DFT results

HSE03 predicts that Zn substituting for Bi (4-fold site) in a sheet of Bi2OS2 (1-in-8 replacement) (remark: doubtful: the run may have ended in a false, metastable or unconverged electronic or spin state) has an electron work function of 5.33 eV.
Measurements on CoSi2 (Fm-3m) find a work function of 4.4 eV. revPBE predicts that fluorite-type CoSi2(311) surface (slab thickness = 9.6 Å) has an electron work function of 4.78 eV.
DFT-PBEsol gives Ni2GeSi(100) surface [P21] (slab thickness = 13.7 Å) a surface energy γ of 0.75 J m⁻².
DFT-PBE predicts that Si substituting for Al (site 1 of 2) in ScAl3N4 [Pmm2] (doped with 8.33% silicon) has a lattice parameter along the a axis of 3.170 angstrom, a cell parameter along the b axis of 6.440 angstrom, a cell length c of 4.494 angstrom, a mean dopant–neighbour distance over the 4 closest atoms of 1.794 angstrom and a relative change in volume per atom of -1.008 %.
DFT-r2SCAN gives a neutral Zn-on-Mg antisite in MgZn3O4 [Amm2] (32-atom cell, from the pure elements) an energy of formation of 2.52 eV.
DFT-PBE gives the (11-20) surface of InGaSbAs [P3m1] (6.6 Å film) a surface energy γ of 0.41 J m⁻².
r2SCAN+rVV10 gives a neutral vacancy on the Ti sublattice (next to 2 C and 4 N) in Ti5CN4 [C2/m] (30-atom host supercell, chemical potentials taken from the elemental phases) (remark: doubtful: it includes the strain energy of another functional's geometry) an energy of formation of 4.48 eV.
DFT-PBEsol predicts that TaAs2(001) surface [C2/m] (slab thickness = 6.7 Å) has an average nearest-neighbor distance of 2.546 angstrom, a film thickness measured between the outermost atomic centers of 5.138 angstrom and a shortest interatomic distance of 2.458 angstrom.
PBE+D3 gives a neutral vacancy on the Ga sublattice (site 2 of 4) in Ga2AlAs3 [P1] (24-atom host supercell, chemical potentials taken from the elemental phases) (remark: doubtful: it includes the strain energy of another functional's geometry) an energy of formation of 3.11 eV.
r2SCAN+rVV10 gives MnFeCoNi5 [P4/mmm] an average DOS within approximately ±0.4 eV of the Fermi level of 0.589 states/eV per atom, a spin polarization near E_F of -47.12 % and a maximum site-projected spin moment of 3.476 Bohr magnetons.
PBE+D3(BJ) predicts that a neutral vacancy on the Mo sublattice (next to 3 S and 3 Se) in Mo2S2SeTe [P3m1] (supercell size: 24 atoms) (remark: doubtful) has a total magnetization of the cell of 0.456 Bohr magnetons and a maximum site-projected spin moment of 0.090 Bohr magnetons.
DFT-PBEsol predicts that B20 NiSi(001) surface [P213] (slab thickness = 4.5 Å) has an average DOS within approximately ±0.2 eV of the Fermi level of 0.434 states/eV per atom.
In experiments on GaP0.2As0.8 (alloy, F-43m), the band gap is 1.67 eV (polycrystal, 1e+17 carriers per cm³, 300 K, direct, electroreflectance). DFT-PBEsol gives Se substituting for As (site 1 of 2) in Ga5PAs4 [Cm] (1-in-12 replacement) a calculated width of the largest electronic gap close to E_F of 0.429 eV and a calculated highest occupied to lowest unoccupied eigenvalue gap of 0.000 eV.
MEAM (force field) gives Fe3CoNi2 [Pmmm] (remark: doubtful: it relaxed to a cell whose proportions differ from the given one's by over 8%) a bulk modulus B of 193 GPa.
DFT-PBE gives TaAsP(110) surface [C2/m] (slab thickness = 12.3 Å) a surface energy γ of 1.37 J m⁻².
PBE+D3(BJ) predicts that a 2D slab of NbSSe [P63mc] (1-layer) has an average nearest-neighbor distance of 2.512 angstrom, a z_max − z_min of the atomic positions of 3.244 angstrom and a lattice parameter along the a axis of 3.373 angstrom.
DFT-r2SCAN predicts that Sb3AsSe3 [R3m] has a lattice parameter along the a axis of 10.98 angstrom and a cell length c of 6.811 angstrom.
DFT-PBE predicts that Ni3Fe(100) surface [Pmmn] (slab thickness = 8.0 Å) has a net magnetic moment μ of 1.20 μB/atom.
DFT-PBE predicts that pyrite-type MgTe2 has a hole conductivity effective mass (directional harmonic mean) of 0.565 m0.
DFT-PBEsol predicts that Y2Ga2AlN5 [Cm] has a hole conductivity effective mass (directional harmonic mean) of 0.564 m0.
DFT-PBEsol gives a film with its surfaces parallel to the (100) planes of Y3Au2 (thickness of about 8 Å, with substitution of the outermost Au by Pt) an electron work function of 3.43 eV.
In the lab, AlIn3P4 (alloy, P63mc) shows a band gap of 2.05 eV (nanostructure, 300 K, cathodoluminescence). DFT-HSE06 predicts that a neutral In-on-P antisite in AlIn3P4 [P-43m] (supercell size: 32 atoms) (remark: doubtful) has a calculated width of the largest electronic gap close to E_F of 0.307 eV.
DFT (LDA) gives SnSi2Ge3 [Imm2] (remark: doubtful: the gap is so narrow that the bands may be inverted) a hole conductivity effective mass (directional harmonic mean) of 0.086 m0.
vdW-DF-C09 predicts that a 2D slab of MgZnI4 [P2/m] (1-layer) has a CBM depth below vacuum of 4.07 eV.